Simulation summary

1. triclinic Ag4O3S3 (space group #1): r2SCAN calculated band gap 0.27 eV
2. triclinic CGe3O8 (space group #1), on the lattice of Si3CO8: r2SCAN calculated band gap 4.66 eV
3. tetragonal AgBaGaSn2 (space group #107): HSE06 calculated band gap 0.00 eV
4. ZrSe2I2 (space group C2/m): vdW-DF2 calculated band gap 1.16 eV
5. Ti2AlRh (space group P4/mmm): HSE06 calculated band gap 0.00 eV
6. rhombohedral Al2N5Sc2Y (space group #160), +3% biaxial strain in the (0001) plane, other dimensions held: HISS calculated band gap 1.83 eV
7. orthorhombic O2Te (space group #43), at 10 GPa: r2SCAN calculated band gap 3.46 eV [measured: O2Te (amorphous) at ambient pressure: optical gap 3.37 eV]
8. ZnAl2S4 (space group P-42m): HSE06 calculated band gap 4.09 eV [measured: ZnAl2S4 (layered hexagonal): band gap 4.36 eV]
9. tetragonal In2MgN4Sn (space group #121): evGW0@r2SCAN calculated band gap 1.12 eV
10. tetragonal Co2NiPt (space group #123): r2SCAN+rVV10 calculated band gap 0.00 eV
11. rhombohedral ordered Cd0.5Hg0.25Zn0.25S (space group #160), +1% uniaxial strain along [1-100]: GW (G0W0@r2SCAN) calculated band gap 1.46 eV
12. TiAu2Cu (space group P4mm): HSE06 calculated band gap 0.00 eV
13. tetragonal Hf3Te2 (space group #139), +4.5% uniaxial strain along [100], other dimensions held: rVV10 calculated band gap 0.00 eV
14. trigonal C4HfSiZr2 (space group #156): r2SCAN calculated band gap 0.98 eV
15. hexagonal Au2BaPd3 (space group #191): HISS calculated band gap 0.00 eV
16. BaCaOS (space group P63mc): HSE06 calculated band gap 4.48 eV
17. orthorhombic AsZn (space group #61), -2.4% uniaxial strain along [010]: r2SCAN+D3(BJ) calculated band gap 0.63 eV [measured: unstrained AsZn (Pbca): band gap 0.9 eV (diffuse reflectance)]
18. tetragonal Al2Pd4ScTi (space group #123): HSE06 calculated band gap 0.00 eV
19. SnCd3Te4 (space group I-42m): HSE06 calculated band gap 1.25 eV
20. monoclinic Ga2STe4 (space group #12): HSE06+D3(BJ) calculated band gap 0.52 eV
21. YMn2Ga2C (space group P4/mmm): HSE06 calculated band gap 0.00 eV
22. PbO (space group P63mc): rev-vdW-DF2 calculated band gap 1.54 eV [measured: PbO (tetragonal, P4/nmm): band gap 1.9 eV (indirect)]
23. tetragonal ordered Ga0.5Al0.5N (space group #122): HSE06 calculated band gap 4.24 eV
24. tetragonal CaLiRbSe2 (space group #119): DD-r2SCANH calculated band gap 4.47 eV